Computed values

Formula & Symmetry & Case & observed & Method & Remark & Result \\
\hline
NbRuCo$_2$ & No. 123 & - & - & PBEsol & - & DOS within ~0.2 eV of E$_F$ 1.026 states/eV per atom; average Fermi velocity 3.323 10⁵ m/s; Voigt–Reuss–Hill shear modulus 137.1 GPa; isotropic Young's modulus in the Voigt–Reuss–Hill (VRH) scheme 352.1 GPa; elastic stiffness coefficient c$_{11}$ 389.0 GPa; elastic stiffness coefficient c$_{12}$ 239.4 GPa \\
ZrZnCu & P-6m2 & on the lattice of ZrAuCu & - & PBEsol & - & phonon-induced electrical resistivity parallel to the basal plane at room temperature 107.3 μΩ-cm; electronic mean free path at room temperature 2.662 nm \\
Sr2RuRhSi2 & P-4m2 & - & - & mBEEF & - & DOS within ~0.2 eV of E$_F$ 0.544 states/eV per atom \\
MgPt$_2$Al & No. 123 & - & - & PBEsol & - & ΔH$_f$ -1.0 eV atom⁻¹ \\
ZnHgIn2F10 & P-1 & - & - & HSE06 & doubtful: it includes the strain energy of another functional's geometry & ΔH$_f$ -2.3 eV atom⁻¹ \\
GaAl$_2$P$_2$As & No. 119 & - & - & M08-HX & - & theoretical direct gap E$_g$,dir 4.647 eV \\
SnTeS$_4$ & No. 12 & - & - & r²SCAN+D3(BJ) & - & lowest zone-centre optic mode frequency (negative when imaginary) 21.71 1/cm \\
Hf$_2$GaC & No. 194 & - & - & MS0 & - & atomic volume 16 Å^3/atom \\
Zr4CN3 & Pm & - & - & r²SCAN & - & room-temperature resistivity 68 μΩ-cm \\
Hg$_6$SSe$_5$ & No. 156 & - & - & PBEsol & - & ΔH$_f$ -0.2 eV atom⁻¹ \\
Rb$_2$AuBr & No. 63 & lattice parameters set to Rb$_2$AuCl values & - & PBEsol & - & theoretical E$_g$ 0.3 eV \\
rock-salt TiN & No. 225 & (111)-plane biaxial strain: -1.2% & unstrained TiN (Fm-3m): volume = 9.49 Å³/atom (diffraction) & LAK & - & atomic volume 10 Å^3/atom \\
CsKAuP & No. 11 & pressurized to 4 GPa & - & r²SCAN & - & a-axis lattice constant 6.023 Å; b lattice parameter 5.975 Å; unit-cell parameter c 6.468 Å; density 5.974 g cm⁻³; avg. NN distance r$_{NN}$ 2.858 Å; shortest bond length from Au to its first coordination sphere 2.393 Å \\
BeCdZnS3 & Cm & - & - & r²SCAN & - & average Be-site bond length (4 nearest neighbors) 2.149 Å \\
Mg2Cd4SeSTe4 & C2 & - & - & PBEsol & - & directional harmonic mean hole mass ⟨1/m$_h$*⟩⁻¹ 0.451 m_e; highest Γ-point phonon frequency of the simulation cell 287.4 1/cm; alloy formation enthalpy from the C2 parent compounds MgCd$_2$SeTe$_2$ and MgCd$_2$STe$_2$ -0.267 meV atom⁻¹ \\
AgIn2Sb & Cm & - & - & optB88-vdW & doubtful & average Fermi velocity 8.195 10⁵ m/s \\